As measured, Pu2O3 (P-3m1) has a volume of 15.10 Å³/atom (diffraction).
Task: estimate the r²SCAN+U result for Pu2O3 (P-3m1).
Answer: atomic volume 15.1 Å3/atom

Q: What does r2SCAN meta-GGA give for Mg2Pd4SnSb (#166)?
A: The atomic volume is 16.9 Å3/atom.

Task: estimate the r2SCAN meta-GGA result for BaPdAl3 (Cmcm).
Answer: atomic volume 22.3 Å3/atom

Task: estimate the r2SCAN meta-GGA result for Sc6SbAs2P3 (#12).
Answer: atomic volume 20.4 Å3/atom